DFT results

crystal; space group; experiment; method; result
Y2Ni15Ag2; R-3m; -; DFT (r2SCAN); "largest atomic moment 0.55 μB; magnetisation 0.33 T; size of the spin polarisation at Fermi level 70 %; lead of parallel spins over the best other order 26 meV per magnetic atom"
trigonal cobalt(II) selenide (CoSe); #164; -; DFT (r2SCAN); "largest atomic moment 2.06 μB; magnetisation 0.00 T; lead of parallel spins over the best other order -258 meV per magnetic atom"
perovskite-type LaRh3B; -; -; DFT (r2SCAN); "largest atomic moment 0.20 μB; magnetisation 0.08 T; size of the spin polarisation at Fermi level 30 %; lead of parallel spins over the best other order 2 meV per magnetic atom"
rhombohedral CaTcO3; #167; -; DFT (r2SCAN); "largest atomic moment 1.51 μB; magnetisation 0.00 T; lead of parallel spins over the best other order -278.3 meV per magnetic atom"
rhombohedral Cs2BaEuI6; #146; -; DFT-PBE; "largest atomic moment 6.92 μB; magnetisation 0.14 T; lead of parallel spins over the best other order 0.0 meV per magnetic atom"
orthorhombic Sr2CoO3F; #41; Sr2CoO3F (alloy, I4/mmm): ordered moment 3.18 μB (for Co, 3 K, neutron powder diffraction); DFT (r2SCAN); "largest atomic moment 2.65 μB; magnetisation 0.00 T; lead of parallel spins over the best other order -129 meV per magnetic atom"
cubic GdAu2Zn; #225; -; DFT (r2SCAN); "largest atomic moment 7.07 μB; magnetisation 1.07 T; size of the spin polarisation at Fermi level 5 %; lead of parallel spins over the best other order 4 meV per magnetic atom"
trigonal CaFeIO6; #149; -; DFT (r2SCAN); "largest atomic moment 3.93 μB; magnetisation 0.00 T; lead of parallel spins over the best other order -6 meV per magnetic atom"
cubic NpPd2Te; #225; -; r2SCAN+rVV10; "largest atomic moment 3.64 μB; magnetisation 0.00 T; size of the spin polarisation at Fermi level 0.0 %"
trigonal GdGaCl; #164; -; r2SCAN+rVV10; "largest atomic moment 7.06 μB; magnetisation 0.00 T; size of the spin polarisation at Fermi level 0.0 %; lead of parallel spins over the best other order -16 meV per magnetic atom"
hexagonal Gd3NiRh2Sn3; #189; -; DFT (r2SCAN); "largest atomic moment 7.08 μB; magnetisation 1.34 T; size of the spin polarisation at Fermi level 17 %; lead of parallel spins over the best other order 0.0 meV per magnetic atom"
monoclinic CrMo2O6; #14; -; DFT-PBE; "largest atomic moment 2.22 μB; magnetisation 0.30 T; size of the spin polarisation at Fermi level 13 %; lead of parallel spins over the best other order 8.9 meV per magnetic atom"
Ni2TiTcO6; R-3; -; r2SCAN+rVV10; "largest atomic moment 1.59 μB; magnetisation 0.00 T; lead of parallel spins over the best other order -155 meV per magnetic atom"
trigonal SrCuIO6; #149; -; r2SCAN+rVV10; "largest atomic moment 1.02 μB; magnetisation 0.00 T; lead of parallel spins over the best other order -1 meV per magnetic atom"
trigonal NiCo2O6; #162; -; DFT (r2SCAN); "largest atomic moment 0.84 μB; magnetisation 0.00 T; lead of parallel spins over the best other order -47 meV per magnetic atom"
monoclinic Fe2(NH3)2S3; #8; -; DFT (r2SCAN); "largest atomic moment 3.36 μB; magnetisation 0.00 T; lead of parallel spins over the best other order -514 meV per magnetic atom"